Simulation summary

HSE06 run on orthorhombic SrTi₂O₅ (space group Pmmn) finished: theoretical band gap = 4.94 eV
HSE06+D3 run on T2-MgAl2C2 (space group P-3m1) finished: theoretical band gap = 2.52 eV
r2SCAN run on orthorhombic Zr₃₆Cd₁₈N₁₉ (space group Amm2) finished: theoretical band gap = 0.00 eV
HSE06 run on hexagonal Li2O2 (space group P63/mmc) finished: theoretical band gap = 4.44 eV [measured: optical gap = 3.0 eV (powder, 295 K, UV/Vis diffuse reflectance)]
HSE06 run on rhombohedral Ba₄MgZnTe₂O₁₂ (space group R-3m) finished: theoretical band gap = 3.28 eV
r2SCAN run on hexagonal AlB₂ (space group P6/mmm) finished: theoretical band gap = 0.00 eV
HSE06 run on trigonal Ga₂SiS₂ (space group P-3m1) finished: theoretical band gap = 1.75 eV
HSE06 run on hexagonal WMoS₄ (space group P-6m2) finished: theoretical band gap = 1.28 eV [measured: WMoS4 (alloy, P63/mmc): band gap = 1.4 eV (photoluminescence at ambient conditions)]